formula, space group, system, functional, remark, result, experimental value
C8H10, Pbca, -4.5% biaxial strain in the (100) plane, HSE06+D3, -, lattice parameter a 6.238 Å; cell length b 15.81 Å; mass per unit volume 1.075 g/cc; mean nearest-neighbour distance 1.100 Å; d_min(C–first shell) 1.066 Å; d_max from C to its first coordination shell 1.202 Å, "C8H10 (Pbca): a = 5.953, b = 16.743, c = 7.059 Å (150 K, diffraction, on the paper's own axes)"
NaIn4I5, R-3m, -, HSE06, -, conduction-band effective mass 0.42 m0, -
Zr2VNiGe2, P-4m2, -, PBEsol, -, incompressibility 157 GPa, -
CsRbNaYCl6, F-43m, -0.8% biaxial strain parallel to (001), LDA, -, conduction-band effective mass 0.83 m0, -
MnHfF6, R-3, -, PBEsol+SOC, -, max. atomic spin moment ms 4.577 Bohr magnetons; largest magnitude of the atomic orbital moment μL 0.004 Bohr magnetons, -
In13C2, R-3m, -, BEEF-vdW, -, calculated bandgap energy 0.00 eV, -
InAl3STe5, Cm, pressurized to 1.5 GPa, r2SCAN+rVV10, -, lattice parameter a 19.87 Å; cell length b 4.098 Å; length of lattice vector c 7.020 Å; mass per unit volume 5.087 g/cc; mean nearest-neighbour distance 2.542 Å; d_min(In–first shell) 2.765 Å, -
CoNiZnO4, Imma, in the CoPdZnO4 lattice, PBEsol, -, calculated bandgap energy 0.00 eV, -
BaAu2VSe4, I222, FM, PBEsol, -, atomic volume 25.9 Å³/atom, -
Pb2SnS3, Pmmn, -1% biaxial strain parallel to (001), PET-OMAD-S (machine-learned potential), -, atomic volume 24.7 Å³/atom, -
In2GaAlN4, Amm2, uniaxial strain ∥ [100]: -1%, HSE06, -, d_max from Ga to its first coordination shell 1.977 Å; mean ε_trans 0.270 %, -
Mo2AlN, P63/mmc, -1% biaxial strain in the (11-20) plane, r2SCAN+rVV10, -, density of states within about 0.2 eV of the Fermi energy 0.631 states/eV per atom, -
MnNi3Pt, I4mm, -, PBEsol, not the ground state, density of states within about 0.2 eV of the Fermi energy 1.463 states/eV per atom; spin polarization near the Fermi level 4.58 %; max. atomic spin moment ms 2.913 Bohr magnetons, -
Co2Cu5Ni5, C2/m, +1.5% biaxial strain parallel to (001), PET-OMat-S (machine-learned potential), -, atomic volume 11.3 Å³/atom, -
KNaMnH6, P4/nmm, -, r²SCAN, doubtful, directionally averaged hole effective mass (harmonic mean) 1.994 m0, -
In2Al4N3Sb3, Cm, -, r²SCAN, -, mass per unit volume 4.872 g/cc; mean nearest-neighbour distance 2.200 Å; lattice parameter a 16.58 Å; cell length b 3.327 Å; length of lattice vector c 9.445 Å; cell angle beta (conventional cell) 103.0 degrees, -